Computed values

hexagonal ZnS / r²SCAN+D3(BJ) / calculated direct band gap: 2.863 eV [observed: band gap = 3.91 eV (2H, 2 K, gap at Gamma)]
ordered AlAs0.5Sb0.5 (space group P-4m2), +1% biaxial strain parallel to (001) / HSE06 / calculated direct band gap: 1.378 eV
perovskite KZnF3 (space group Pm-3m), uniaxial strain ε = +2% along [001] / GW (G0W0 from PBE) / calculated direct band gap: 8.797 eV
ceria (CeO2) (space group Fm-3m), +2% uniaxial strain along [110] / PBE+D3(BJ) / calculated direct band gap: 2.124 eV [observed: unstrained CeO2 (cubic fluorite, Fm-3m): smallest direct gap = 3.27 eV (powder, UV-vis absorption)]
BaSr2Zr3O9 (space group P-3m1), in the BaSr2Ti3O9 lattice / AM05 / calculated direct band gap: 3.373 eV
GaScN2 (space group P3m1) / GW (G0W0 from PBE) / calculated direct band gap: 3.113 eV
Lu2O3 (space group P-4m2), in the Gd2O3 lattice / r²SCAN / calculated direct band gap: 1.677 eV [observed: unstrained Lu2O3 (Ia-3): band gap = 5.5 eV]
cubic LiI, -3% biaxial (001) strain at constant perpendicular cell length / PBE / calculated direct band gap: 4.715 eV [observed: unstrained LiI (Fm-3m): band gap = 5.9 eV]
fluorite CdF2 / PBE / calculated direct band gap: 3.430 eV [observed: smallest direct gap = 8.7 eV]
ordered W0.5Mo0.5Se0.5Te1.5 (space group P3m1) / rev-vdW-DF2 / calculated direct band gap: 0.704 eV
NaBiTi2O6 (space group Cmm2), 4 GPa / GW (G0W0 from PBE) / calculated direct band gap: 4.020 eV [observed: Bi0.5Na0.5TiO3 (rhombohedral perovskite, R3c) at ambient pressure: band gap = 3.07 eV (powder, UV-vis absorption)]
LaYLu2O6 (space group Pm), +1% uniaxial strain along [100] / PBE / calculated direct band gap: 3.548 eV
AgCuIn2S4 (space group I-4) / HSE03 / calculated direct band gap: 1.046 eV
AlBN2 (space group Pm), +1.2% biaxial strain parallel to (001) / mBJ / calculated direct band gap: 4.095 eV
ordered Hg0.5Zn0.5S (space group Cm) / HSE06@PBE / calculated direct band gap: 1.459 eV
GaB7N4P4 (space group Pmm2), 3 GPa / GFN1-xTB (tight binding) (remark: doubtful: the gap is so narrow that the bands may be crossed or inverted) / calculated direct band gap: 0.236 eV